Computed values

With r2SCAN meta-GGA, we obtain for C15 ScAl₂ a bulk elastic modulus of 95 GPa.
With r2SCAN meta-GGA, we obtain for SnAu (space group P6/mmm, no. 191) ((3,3) superlattice) a DOS within ~0.4 eV of EF of 0.424 states/eV per atom.
With HSE06 hybrid DFT, we obtain for Hf₂Zr₂C₂SeS (space group P3m1, no. 156) ((2,2) superlattice) a formation energy from the elements of -1.4 eV per atom.
With TM, we obtain for TaNi3 (space group Pmmn) a DOS within ~0.4 eV of EF of 0.621 states/eV per atom.
With PBEsol+DMFT, we obtain for Fe₃Co₄Cu (space group P4/mmm, no. 123) a computed VBM–CBM gap of 0.0 eV.
With mBEEF, we obtain for scandium monotelluride (space group P6₃/mmc, no. 194) a DOS within ~0.4 eV of EF of 0.684 states/eV per atom.
With mBJ, we obtain for CaSn₂S₃ (space group P-3m1, no. 164) a computed VBM–CBM gap of 1.1 eV.
Calculations on TaVIr₂ (space group P4/mmm, no. 123) ((1,1) superlattice) with HSE06 hybrid DFT yield a computed VBM–CBM gap of 0.0 eV.
With optB86b-vdW, we obtain for V₂Cu₂AlIn (space group P4mm, no. 99) ((1,1) superlattice) a DOS within ~0.4 eV of EF of 0.599 states/eV per atom.
Calculations on MnRuAs₄ (space group P2/m, no. 10) with PET-OMat-S (machine-learned potential) yield a formation energy from the elements of -0.3 eV per atom.
Calculations on NbPt₃ (space group I4/mmm, no. 139) with MACE-MPA-0 (machine-learned potential) yield an average volume per atom of 16 A^3/atom. In experiments on NbPt3 (P21/m), the volume is 15.35 Å³/atom (diffraction).
With r2SCAN meta-GGA, we obtain for BaNiS₃ (space group P6₃/mmc, no. 194) an average volume per atom of 22 A^3/atom.
With MS2, we obtain for TaNbWAl (space group P4mm, no. 99) ((1,1) superlattice) a DOS within ~0.4 eV of EF of 0.632 states/eV per atom.
Calculations on VPdPt (space group Pmmn, no. 59) ((2,2) superlattice) with GGA-PBEsol yield a bulk elastic modulus of 249 GPa.
With PBEsol+DMFT, we obtain for Zr6MnInBi (space group P-6) a largest screened d-shell local moment in the paramagnetic phase of 0.497 Bohr magnetons, a max. instantaneous d moment of 2.075 Bohr magnetons and a quasiparticle mass renormalization of 1.102.
Calculations on Hg2ZnCdS4 (space group Pm) (2 + 2 superlattice) with Stillinger-Weber (force field) yield a bulk elastic modulus of 70 GPa.
With PET-OMat-S (machine-learned potential), we obtain for Ba₂Ca₂Mg₃Cd (space group Fmmm, no. 69) ((1,1) superlattice) a Debye temperature from elastic constants of 197.8 K.
With r2SCAN meta-GGA, we obtain for Sc₂RuLi (space group Fm-3m, no. 225) a ρ of 4.744 g/cc, a ⟨dNN⟩ of 2.823 Å, a lattice constant a of 6.520 Å and a mean Li–neighbor distance (8 nearest neighbors) of 2.823 Å.
Calculations on SnGeO4 (space group P-421m) (2 + 2 superlattice) with GGA-PBEsol yield an average volume per atom of 11 A^3/atom.
With HSE06+BSE, we obtain for zirconium titanate (space group Pmmm, no. 47) ((1,1) superlattice) a lowest direct exciton binding energy of 0.450 eV and a refractive index at 589 nm including excitonic effects of 2.480. Experimentally, ZrTiO4 (Pbcn) has a refractive index of 2.2 (film, at 500 nm).
Calculations on ZrTiSe2H2Br2 (space group R3m) (1 + 1 superlattice) with HSE06+D3 yield a ρ of 5.298 g/cc, a ⟨dNN⟩ of 2.336 Å, a lattice constant a of 3.477 Å, a lattice constant c of 41.20 Å, a mean Ti–neighbor distance (3 nearest neighbors) of 2.008 Å and a mean Zr–neighbor distance (3 nearest neighbors) of 2.009 Å.
Calculations on MgAuB₄ (space group P6/mmm, no. 191) ((1,1) superlattice) with r2SCAN meta-GGA yield a formation energy from the elements of 0.3 eV per atom.
With PET-OMAD-S (machine-learned potential), we obtain for KNaCu₂TeSe (space group P-3m1, no. 164) ((2,2) superlattice) an average volume per atom of 24 A^3/atom.
Calculations on Al6BiSbTe4 (space group P4/nmm) (2 + 2 superlattice) with BEEF-vdW yield a DOS within ~0.4 eV of EF of 0.355 states/eV per atom.
With RPA@r²SCAN, we obtain for MgHf₂ (space group R-3m, no. 166) a formation energy from the elements of 0.0 eV per atom.
With MACE-MPA-0 (machine-learned potential), we obtain for SrCu₂O₂ (space group I4₁/amd, no. 141) a formation energy from the elements of -1.5 eV per atom.
Calculations on K₄ZnCdPbSn (space group Cm, no. 8) with DFT-LDA (remark: doubtful: it includes the strain energy of another functional's geometry) yield a formation energy from the elements of -0.2 eV per atom.
With BEEF-vdW, we obtain for MnCo3Ga4 (space group P4/mmm) a formation energy from the elements of -0.2 eV per atom.
With r2SCAN meta-GGA, we obtain for CdHgRu₄P₂ (space group Amm2, no. 38) ((1,1) superlattice) a mean Cd–neighbor distance (13 nearest neighbors) of 3.014 Å.
With MACE-MPA-0 (machine-learned potential), we obtain for Ni₃Pd₃Sn₂ (space group Pmm2, no. 25) ((1,1) superlattice) a formation energy from the elements of -0.3 eV per atom.
With DFT-LDA, we obtain for D023 titanium trialuminide an average volume per atom of 15 A^3/atom.
Calculations on Ag₂SnP₂ (space group P-3m1, no. 164) with r2SCAN meta-GGA yield a lattice constant a of 3.979 Å, a lattice constant c of 7.150 Å, a ρ of 6.715 g/cc, a ⟨dNN⟩ of 2.643 Å and a mean P–neighbor distance (7 nearest neighbors) of 2.708 Å.